First-principles data

Calculations on BaBrI [F-43m] (at 2 GPa) with r²SCAN (remark: without LO-TO splitting) yield a highest Γ-point phonon frequency of 106 cm^-1. Calculations on hexagonal LiO [P63/mmc] with GGA-PBEsol (remark: without LO-TO splitting) yield a highest Γ-point phonon frequency of 829 cm^-1. In the lab, it shows a highest zone-centre phonon of 790 cm⁻¹ (powder, Raman). With GGA-PBEsol, we obtain for ScPb2NbO6 [Amm2] (+1% biaxial strain in the (001) plane) (remark: without LO-TO splitting) a highest Γ-point phonon frequency of 712 cm^-1. With LDA, we obtain for ordered AlP$_{0.5}$Sb$_{0.5}$ [R3m, #160] (remark: without LO-TO splitting) a highest Γ-point phonon frequency of 420 cm^-1. With SevenNet-l3i5 (machine-learned potential), we obtain for TiSe [P6$_3$/mmc, #194] (+2.4% biaxial strain parallel to (0001)) (remark: without LO-TO splitting) a highest Γ-point phonon frequency of 187 cm^-1. With r²SCAN, we obtain for ordered Sc$_{0.6}$Ga$_{0.4}$N [I4/mmm, #139] (remark: without LO-TO splitting) a highest Γ-point phonon frequency of 725 cm^-1. Calculations on PbMgSeTe [P3m1] with GGA-PBE (remark: without LO-TO splitting) yield a highest Γ-point phonon frequency of 257 cm^-1. Calculations on In$_5$BN$_6$ [P31m, #157] with PET-OMat-S (machine-learned potential) (remark: without LO-TO splitting) yield a highest Γ-point phonon frequency of 758 cm^-1. With MACE-MPA-0 (machine-learned potential), we obtain for wurtzite ZnO [P63mc] (+1.6% uniaxial strain along [1-100]) (remark: without LO-TO splitting) a highest Γ-point phonon frequency of 499 cm^-1. In experiments on ZnO (P63mc), the highest zone-centre phonon is 552 cm⁻¹ (the silent B1 mode, at 10 K, by inelastic neutron scattering, on a single crystal). With PET-OMat-S (machine-learned potential), we obtain for orthorhombic AlBiNi6 [No. 25] (remark: without LO-TO splitting) a highest Γ-point phonon frequency of 297 cm^-1. With GGA-PBEsol, we obtain for a 2D sheet of WPCl (remark: without LO-TO splitting) a highest Γ-point phonon frequency of 404 cm^-1. With LDA, we obtain for ordered Sn$_{0.5}$Si$_{0.5}$O$_2$ [Cmmm, #65] (+0.8% biaxial strain parallel to (001)) (remark: without LO-TO splitting) a highest Γ-point phonon frequency of 829 cm^-1.